r²SCAN predicts that BaPbRu2O6 in P3m1 has a V/N of 14.8 A^3/atom.
HSE06 predicts that YCuTe2 in C2/m has a calculated band gap Eg of 1.18 eV. Measurements on YCuTe2 (low-temperature trigonal, P-3m1) find a band gap of 0.6 eV (ceramic).
Stillinger-Weber (force field) gives Cd5ZnS5Se in Cm an incompressibility of 63 GPa.
MACE-MPA-0 (machine-learned potential) gives Zr3TiN in Pm-3m a longitudinal sound velocity vl (polycrystalline) of 5.676 km s⁻¹, a transverse elastic wave velocity in the polycrystal of 3.009 km s⁻¹ and a Debye temperature ΘD from the average sound velocity of 380.9 K.
PBEsol gives Be2Si2BiAs3 in C2 a V/N of 20.6 A^3/atom.
HSE12s gives Ir2Pb5 in C2/c (on the lattice of Ir2In5) a calculated band gap Eg of 0.00 eV.
HSE06 gives Co5Ni3Pt2 in Amm2 (under +6.75% shear between [010] and [001]) a calculated band gap Eg of 0.00 eV.
HSE12s gives InSe in I4/mmm (-3% biaxial strain in the (110) plane) (remark: doubtful) a calculated band gap Eg of 0.27 eV. Measurements on unstrained InSe (phase not stated) find a band gap of 1.2 eV (direct, bulk).
OFR2 predicts that TiOsFeAl in F-43m has a calculated band gap Eg of 0.00 eV.
HSE12s gives Fe3Co3Ni4 in P3m1 a calculated band gap Eg of 0.00 eV.
SCAN gives Sr2BiTaO6 in C2/m a harmonic mean of the directional hole effective masses of 0.473 m_e.
r2SCAN+D3(BJ) gives Hf3S2Se2Te2 in P3m1 an a-axis length of 3.766 angstrom, a unit-cell parameter c of 18.96 angstrom, a crystal density of 7.221 g/cm³, an average nearest-neighbor distance of 2.653 angstrom, a minimum first-shell distance around Hf of 2.530 angstrom and a d_max from Hf to its first coordination shell of 2.866 angstrom.
LDA predicts that Ta2Nb9 in C2/m has a mean density of states in a window of roughly ±0.4 eV centred on EF of 1.419 states/eV per atom.
LAK predicts that CrSn2 in P6222 has a net magnetization of 1.23 μ_B/atom.
r2SCAN+D4+SOC gives Cs2NaNF6 in Fm-3m (at 9 GPa) (remark: doubtful) a harmonic mean of the directional hole effective masses of 6.483 m_e.
HSEsol gives SrCaMgH6 in P3m1 a calculated minimum direct energy gap of 4.006 eV and a harmonic mean of the directional hole effective masses of 0.435 m_e.